{"compound": "Li4FeO5", "space_group": "I4/m", "method": "r2SCAN+U", "formation energy [eV/atom]": -1.66}
{"compound": "cubic RuTe2", "method": "r²SCAN", "formation energy [eV/atom]": -0.39, "experiment": "formation enthalpy = -179 kJ/mol (pyrite type, 298 K)"}
{"compound": "CrGeO4", "space_group": "Cmmm", "method": "r2SCAN+U", "formation energy [eV/atom]": -1.96}
{"compound": "Zr6CoAl2", "space_group": "P-62m", "method": "r²SCAN", "formation energy [eV/atom]": -0.33}
{"compound": "YCu5S4", "space_group": "C2/m", "system": "no spin", "method": "GGA-PBE", "formation energy [eV/atom]": -0.62}
{"compound": "LiTaO3", "space_group": "Pnma", "method": "r²SCAN", "formation energy [eV/atom]": -2.83, "experiment": "LiTaO3 (rhombohedral, R3c): formation enthalpy = -1416 kJ/mol (powder, 298 K, oxide melt solution calorimetry with thermochemical cycle)"}
{"compound": "BaLu2S4", "space_group": "Cmcm", "method": "r²SCAN", "formation energy [eV/atom]": -2.40}
{"compound": "Re6Co6Si", "space_group": "R-3m", "method": "r²SCAN", "formation energy [eV/atom]": -0.04}